Computed values

S2Se2SnZr, two-dimensional crystal
functional: DFT-PBEsol
remark: doubtful
electronic DOS in a window of about ±0.4 eV centered on the Fermi energy: 0.165 states/eV per atom

MoPt2Si3 in Pmc21, As substituting for Si (next to 1 Mo, 5 Pt and 2 Si), 1 in 12
functional: DFT-PBE
electronic DOS in a window of about ±0.4 eV centered on the Fermi energy: 0.238 states/eV per atom

(010) ordered W0.5Mo0.5 surface in Imma, #74, t_film = 8.9 Å
functional: DFT-PBEsol
work function Φ: 4.78 eV

(11-20) CoNiSi4 surface in R-3m, #166, t_film = 5.7 Å
functional: DFT (LDA)
electronic DOS in a window of about ±0.2 eV centered on the Fermi energy: 0.589 states/eV per atom

TiTaRu2 in Fm-3m, (110) surface, 6.6 Å film
functional: DFT-PBEsol
surface energy σ: 2.54 J/m^2

tetragonal lead(II) tungstate
functional: DFT (r2SCAN)
remark: doubtful: it includes the strain energy of another functional's geometry
E_f: -2.09 eV per atom
lab value: formation enthalpy = -1122 kJ/mol, or -1.938 eV/atom (298 K)

tantalum disilicide (TaSi2), thin film exposing the (0001) face, approx. thickness 9 Å, Sn instead of the outermost Si
functional: DFT-PBEsol
work function Φ: 3.90 eV

GeO6Si2 in C2, #5
functional: PW91
remark: doubtful: it includes the strain energy of another functional's geometry
mixing enthalpy with respect to P3121 GeO2 and P3121 SiO2: 11.98 meV per atom

(110) GeLaPt surface in I4_1md, #109, t_film = 4.6 Å
functional: SevenNet-l3i5 (machine-learned potential)
surface energy σ: 0.89 J/m^2

rhombohedral Sb in R-3m
functional: DFT (LDA)
volume: 29.8 Å^3/atom
lab value: volume = 30.21 Å³/atom (299 K, diffraction)

GeSiO4 in C2
functional: PBEsol0
theoretical E_g: 6.56 eV

BaO6PbZr2 in Pmm2, #25, neutral O vacancy defect (2-fold site), relative to the pure elements, supercell of 30 atoms
functional: DFT (r2SCAN)
remark: doubtful: it includes the strain energy of another functional's geometry
energy of formation: 5.49 eV

Al4CuPt in I422, #97, substitutional Ga on the Al site, site fraction 1/16
functional: RPBE
remark: doubtful: it includes the strain energy of another functional's geometry
energy of substitution: 0.24 eV

elemental iron (Fe) in Fm-3m, #225, (110) slab, t_film = 4.8 Å
functional: CHGNet 0.3.0 (machine-learned potential)
surface energy σ: 1.87 J/m^2
lab value: Fe (bcc, Im-3m): mean surface energy = 2.1 J/m²

Al2I2P2Zn in Fmm2, #42, two-dimensional crystal, 2-layer stack
functional: DFT (LDA)
remark: doubtful
electron affinity: 4.16 eV

B2NP in P3m1
functional: DFT-PBE
polycrystalline transverse sound velocity: 7.700 km s⁻¹
Debye temperature (elastic): 1219 K